DFT results

RS-DDH run on MgAcGeBr in R-3m finished: calculated minimum direct energy gap = 1.783 eV
SCAN0 run on ordered InP0.2As0.4Sb0.4 in Imm2, No. 44, +2.4% shear deformation between [100] and [001] (remark: doubtful: the step to a band edge, which was taken from another method's bands, may not hold here) finished: calculated minimum direct energy gap = 0.846 eV
SG4 run on SnSr4Te5 in I4/mmm, No. 139, uniaxial [001] strain of -1.5% finished: calculated minimum direct energy gap = 0.797 eV
DFT-LDA run on HfTi3Si2C6 in P3m1, +1.5% biaxial strain in the (0001) plane finished: calculated minimum direct energy gap = 0.896 eV
DD-r²SCANH run on ordered Cd0.2Zn0.8O in R3m, No. 160, +3% isotropic strain within the (0001) plane finished: calculated minimum direct energy gap = 2.253 eV
r²SCAN+D3(BJ)-ATM+SOC run on ordered Cd0.6Zn0.4Se0.4Te0.6 in Imm2, No. 44, +1% isotropic strain within the (010) plane finished: calculated minimum direct energy gap = 0.811 eV
HSE06 hybrid DFT run on Mg2Cd2ZnTe5 in R3m finished: calculated minimum direct energy gap = 2.042 eV
HSE06 hybrid DFT run on CdAuCsTe2 in Cmme, No. 67 finished: calculated minimum direct energy gap = 2.721 eV
HSE06 hybrid DFT run on kesterite-type CZGSe finished: calculated minimum direct energy gap = 1.159 eV, hole effective mass m_h* harmonically averaged over directions = 0.278 m0 [expt.: band gap = 1.38 eV (powder, diffuse reflectance)]
HSE06 hybrid DFT run on Sn4PbSeTe4 in R3m finished: calculated minimum direct energy gap = 0.502 eV
TPSSh run on InBN2 in P-4m2, No. 115, +1.5% isotropic strain within the (110) plane finished: calculated minimum direct energy gap = 1.276 eV
HSEsol run on Cd2Mg2CsAs3 in Pmmm, No. 47 finished: calculated minimum direct energy gap = 1.234 eV